First-principles data

schiavinatoite (BNbO4), (110) facet, 4.4 Å thick film | HSE06@PBE | ionization potential: 9.1 eV
Si5GeN8 (Pm), C incorporated on the N sublattice (CN) (site 1 of 8), on 1 of 16 sublattice sites | GGA-PBE | lattice constant a: 7.770 Å | lattice constant b: 2.949 Å | lattice constant c: 7.804 Å | mean distance from the doped site to its 3 nearest neighbours: 1.845 Å | change in volume per atom: 1.341 %
PtNiCuAl2 (P3m1) | EAM (force field) | volume: 15 Å³ per atom
Ag3In2BiO6 (C2/m), (010) facet, 5.1 Å thick film | GGA-PBEsol | ionization potential: 4.9 eV
LiInO2 (I41/amd) | GGA-PBEsol | lattice constant a: 4.339 Å | lattice constant c: 9.269 Å | density: 5.852 g/cm³ | mean distance to the nearest neighbour: 2.174 Å | shortest distance between two atoms: 2.174 Å [observed: a = 4.312, c = 9.342 Å (single crystal, diffraction)]
Ge3Si (R3m), (11-20) surface, 10.0 Å film, hydrogen-capped | GGA-PBE | electron affinity: 3.6 eV
SnSi7C8 (Pm), neutral C vacancy (site 6 of 8), 32-atom cell | GGA-PBEsol | calculated gap between filled and empty levels: 0.000 eV
Ti2Te2P, B substituting for P in a sheet, 14.3% B | DFT-LDA | work function: 5.2 eV
Cs2Mg2Br3I3 (P-6m2), Ag incorporated on the Mg sublattice (AgMg), on 1 of 6 sublattice sites | DFT-LDA (remark: doubtful: it includes the strain energy of another functional's geometry) | substitution energy: 3.8 eV
TiO2 (P6222), neutral O interstitial (O_i), 27-site supercell, μ_O at the O-rich limit | GGA-PBE (remark: doubtful: it includes the strain energy of another functional's geometry) | defect formation energy: 1.1 eV
Ga2Al3As5, thin film exposing the (100) face, approx. thickness: 8 Å, orientation: {110} (parent cubic basis) | GGA-PBE | lattice constant a: 5.731 Å | lattice constant b: 20.30 Å | mean distance to the nearest neighbour: 2.462 Å | height between the outermost atoms: 6.625 Å
BaMg2Tl (Fm-3m) | GGA-PBEsol | mean Fermi velocity: 7.567 10⁵ m/s | shear modulus (Hill average): 12.87 GPa | Young's modulus (Hill average): 33.32 GPa | elastic constant C11: 43.80 GPa | elastic constant C12: 18.61 GPa | elastic constant C44: 13.06 GPa
Si2CGe (P3m1), (11-20) facet, 6.9 Å thick film | optB88-vdW | ionization potential: 4.6 eV
Cu3P (P-3c1) | GGA-PBE | density of states within about 0.4 eV of the Fermi level: 0.157 states/eV per atom
HfZrS3Se (P3m1), neutral S-site vacancy (VS) (site 2 of 3), 24 atoms per supercell | PBE+D3(BJ) (remark: doubtful: the moment doesn't fit the electron count, so bands are partly filled on this k-mesh) | calculated gap between filled and empty levels: 0.000 eV
Bi2SbSe3 (P-3m1), Pb incorporated on the Sb sublattice (PbSb), on 1 of 4 sublattice sites | GGA-PBEsol | substitution energy: -0.7 eV
Cu2O (Pn-3m), (111) surface, 9.9 Å film | PBEsol+D3 | ionization potential: 5.0 eV [observed: ionisation energy = 5.78 eV ((111) face, 90 K, 6 eV laser photoemission)]
In4AlAs5 (I-4) | GGA-PBE | energy of formation: -0.3 eV per atom
SiGe5N8 (Pm) | GGA-PBE | density: 4.831 g/cm³ | mean distance to the nearest neighbour: 1.821 Å | lattice constant a: 8.040 Å | lattice constant b: 3.081 Å | lattice constant c: 8.055 Å | β of the conventional cell: 119.9 °
HfNiSn half-Heusler, (110) facet, 6.5 Å thick film | GGA-PBE | surface energy: 1.9 J/m²
Ta2VC3 (C2/c), (010) facet, 4.6 Å thick film | r2SCAN+rVV10 | work function: 4.3 eV
FeCoPtNi (Cm) | GGA-PBEsol | calculated band gap: 0.0 eV
Ga5AlAs5Sb (P3m1) | GFN1-xTB (tight binding) | elastic constant C44: 21.63 GPa | Poisson's ratio (Hill average): 0.310 | Vickers hardness (empirical estimate): 3.771 GPa
Sn3N4 (P31c), O incorporated on the N sublattice (ON) (site 4 of 4), on 1 of 16 sublattice sites | GGA-PBE | calculated gap between filled and empty levels: 0.000 eV